Calculated properties

Within r2SCAN, the (001) surface of TiRe2 (space group I4/mmm) is found to have a surface energy per unit area of 3.55 J/m². Within r2SCAN+rVV10, a neutral vacancy on the Te sublattice (V_Te) in Ca7Mg2Sb2Te6 (space group P-3m1, No. 164) (Te-rich) is found to have a formation enthalpy of 4.64 eV. Within r2SCAN, interstitial Cu in Tl2MgO4 (space group P4122) is found to have an excess volume of the cell with one added Cu atom over the pristine cell of 19.4 Å³ and a Cu-induced change in net cell magnetic moment (one atom added) of 0.00 μ_B. Within PBEsol, WB2 (space group R-3m) is found to have a bulk modulus B of 332 GPa. In experiments on WB2 (P63/mmc), the bulk modulus is 349 GPa (powder, ultrasonic). Within r2SCAN, Ca4Cd3ZnHf8O24 (space group Pmc21) is found to have a modulus of elasticity in shear of 89 GPa and an elastic modulus (E) of 228 GPa. The (331) facet of Sc2CuAl (space group Fm-3m, No. 225) was studied in r2SCAN, where its surface energy per unit area equals 1.45 J/m². The (211) facet of MgAl2SiP4 (space group I-42m, No. 121) was studied in r2SCAN, where its surface energy per unit area equals 1.12 J/m². Within r2SCAN, the (310) facet of Ti2WRu5B2 (space group P4/mbm, No. 127) is found to have a surface energy per unit area of 3.00 J/m². Within HSE06, AsPS3 (space group P2_1/c, No. 14) is found to have a calculated VBM–CBM gap of 2.98 eV. ordered Ge0.5Si1.5HBr (space group Pm, No. 6) was studied in r2SCAN+rVV10, where its modulus of elasticity in shear equals 17 GPa and its elastic modulus (E) equals 43 GPa. Fe7Co4Ga (space group P-1, No. 2) was studied in r2SCAN, where its bulk modulus B equals 183 GPa. Ca4SiN4 (space group P-1, No. 2) was studied in r2SCAN, where its magnetization M equals 0.00 Bohr magnetons per atom. MoO3 (space group I23) was studied in HSE06, where its magnetization M equals 0.00 Bohr magnetons per atom. AlTi15O32 (space group I-4m2, No. 119) was studied in r2SCAN, where its volume per atom equals 11.3 Å³/atom. Fe6GeSi (space group P-6m2) was studied in r2SCAN, where its D_calc equals 7.65 g/cm³, its E_compound − E_competing phases equals 55 meV/atom, its E_coh equals 4.66 eV per atom and its DOS at EF equals 0.57 per eV per atom. Within r2SCAN+rVV10, PbHf2SnSe2S4 (space group Pmn2_1, No. 31) is found to have a magnetization M of 0.00 Bohr magnetons per atom.